LiScBi2O7 in C2
functional: PBE
computed E_gap: 0.8 eV

SrZrO3 in Amm2
functional: r2SCAN+rVV10
computed E_gap: 3.9 eV

α-SnO in P4/nmm
functional: AM05+SOC
computed E_gap: 0.0 eV
observed: band gap 0.7 eV

hcp copper, (11-20) in-plane biaxial strain of +2.4%, no out-of-plane cell relaxation
functional: PBE
computed E_gap: 0.0 eV
observed: unstrained Cu (phase not stated): band gap 0 eV (a metal, no gap)

InAl2P3 in P3m1, [0001]–[1-100] shear strain: +3.6%
functional: HSE06
computed E_gap: 1.9 eV

moschelite (dimercury diiodide) in I4/mmm, 2 GPa
functional: r2SCAN+D3(BJ)
computed E_gap: 1.3 eV
observed: HgI (I4/mmm): band gap 2.37 eV (at 300 K, by optical absorption, on a single crystal)

BaSrHfTiO6 in F-43m
functional: GW (G0W0@PBE)
computed E_gap: 4.1 eV

Mn3SnC in Pm-3m
functional: optB86b-vdW
computed E_gap: 0.0 eV
observed: band gap 0 eV (a metal, no gap)

Pd2GeSi in P21/m, +1.2% biaxial strain in the (001) plane
functional: optB88-vdW
computed E_gap: 0.0 eV

ScIn3N4 in P3m1
functional: HSE06
computed E_gap: 1.6 eV

rhombohedral Al4C3 in R-3m, +4.5% biaxial strain in the (0001) plane
functional: revPBE
computed E_gap: 1.1 eV
observed: unstrained Al4C3 (R-3m): band gap 2.0 eV (approximate value)

Mg2Si (dimagnesium silicide) in Fm-3m
functional: r²SCAN
computed E_gap: 0.4 eV
observed: band gap 0.77 eV (antifluorite, 0 K)